Sn2PtS2Se4, two-dimensional crystal, biaxially strained in plane by +3.2%; optB86b-vdW; theoretical band-gap energy: 1.2 eV
BaGe (Cmcm), -2% uniaxial strain along [100]; DFT-PBE; lattice parameter along the a axis: 4.994 Å; unit cell dimension b: 12.35 Å; c-axis lattice parameter: 4.363 Å; mass density: 5.184 g/cm3; mean nearest-neighbour distance: 3.063 Å; distance from germanium to the closest atom in its first coordination shell: 2.687 Å; vs experiment: BaGe (Cmcm): a = 5.062, b = 11.954, c = 4.301 Å (X-ray diffraction, on the paper's own axes)
rhombohedral silver chromium disulfide (No. 160), (0001) biaxial strain, ε = -2%; DFT-PBEsol; lowest ω_opt(Γ) (< 0 if imaginary): 42.54 cm-1
orthorhombic FeCo5Pt6 (No. 65), +3% (001) biaxial strain, out-of-plane dimension fixed; DFT-PBE; average DOS within approximately ±0.4 eV of the Fermi level: 1.169 states/eV per atom; spin polarization near the Fermi level: -62.94 %; maximum local spin moment: 3.066 μ_B; ⟨σ_∥⟩ (tension positive): 12.83 GPa
tetragonal GeSi3 (No. 115), (100) biaxial strain, ε = +1.5%; GW (G₀W₀@PBEsol); theoretical band-gap energy: 0.7 eV
monoclinic Sr2IrMnO6 (No. 14); DFT-r2SCAN; maximum local spin moment: 4.180 μ_B
monoclinic Ni3Cu3Sn2 (No. 6), (001) biaxial strain, ε = +1.5%; DFT-PBE; volume: 14 Å³ per atom
orthorhombic SnHg2S3 (No. 71); DFT-PBEsol; ΔH_f: -0.2 eV atom⁻¹
Cd3HgS3Se (Pm), +1.5% uniaxial strain along [001]; DFT-PBEsol; lattice parameter along the a axis: 6.792 Å; unit cell dimension b: 4.153 Å; c-axis lattice parameter: 7.349 Å; mass density: 5.712 g/cm3; mean nearest-neighbour distance: 2.547 Å; distance from mercury to the closest atom in its first coordination shell: 2.538 Å
trigonal Ge3C (No. 156), uniaxial strain ε = -2.4% along [11-20]; GFN1-xTB (tight binding); average DOS within approximately ±0.2 eV of the Fermi level: 0.110 states/eV per atom; E(ε) − E(0): 2.926 meV/atom; uniaxial tensile stress (negative in compression): -1.633 GPa
Zn2SiO4 (Pbam); DFT-PBEsol; lattice parameter along the a axis: 4.926 Å; unit cell dimension b: 9.368 Å; c-axis lattice parameter: 2.778 Å; mass density: 5.773 g/cm3; mean nearest-neighbour distance: 1.855 Å; min. NN distance for Zn: 1.967 Å; vs experiment: Zn2SiO4 (willemite, R-3): density = 4 g/cm³ (specific gravity)
rhombohedral AsFeO3 (No. 160); DFT-PBE; m_e*: 4.63 m₀
tetragonal Sc2PbHfO6 (No. 123); DFT-PBE; ΔH_f: -2.5 eV atom⁻¹
trigonal InBiSe (No. 156), (0001) biaxial strain, ε = +1.6%; PBE+D3(BJ); lattice parameter along the a axis: 4.162 Å; c-axis lattice parameter: 22.30 Å; mass density: 7.996 g/cm3; mean nearest-neighbour distance: 2.974 Å; distance from indium to the closest atom in its first coordination shell: 2.823 Å; first-shell In bond distance (max.): 3.182 Å
NaScHf2O6 (I-42m), at 4 GPa; GLLB-SC; reciprocal of the direction-averaged inverse hole effective mass: 1.652 m₀
hcp Cu (P63/mmc); GFN1-xTB (tight binding); lowest ω_opt(Γ) (< 0 if imaginary): 63.51 cm-1
BaSrF2Br2 (R-3m); vdW-DF-C09; ΔH_f: -3.3 eV atom⁻¹
orthorhombic In3GaP3As (No. 25); PET-OMat-S+D3(BJ) (machine-learned potential); volume: 25 Å³ per atom
orthorhombic Au3Cu4 (No. 44); DFT-PBE (remark: doubtful: it includes the strain energy of another functional's geometry); ΔH_f: 0.0 eV atom⁻¹
HP3-silicon disulfide, +1.5% (001) biaxial strain, out-of-plane dimension fixed; PET-OMat-S (machine-learned potential); E(ε) − E(0): 1.432 meV/atom; ⟨σ_∥⟩ (tension positive): 0.640 GPa
HfZr3C3N (R3m), +2.4% biaxial strain in the (0001) plane; DFT-PBEsol; average DOS within approximately ±0.2 eV of the Fermi level: 0.159 states/eV per atom; E(ε) − E(0): 22.64 meV/atom; ⟨σ_∥⟩ (tension positive): 11.99 GPa
tetragonal CaCdPF (No. 129); r²SCAN+rVV10+SOC; VRH shear modulus G: 30.06 GPa; Hill Young's modulus E_H: 78.26 GPa; C11: 139.9 GPa; C12: 29.82 GPa; C13: 43.07 GPa
tetragonal NbNiCo2 (No. 123), at the lattice parameters of NbRhCo2; DFT-PBEsol; mean nearest-neighbour distance: 2.596 Å; mean distance between the nickel site and the 12 closest atoms: 2.603 Å
SnSe2, sheet; PET-MAD-S 1.6 (machine-learned potential); lowest ω_opt(Γ) (< 0 if imaginary): 106.3 cm-1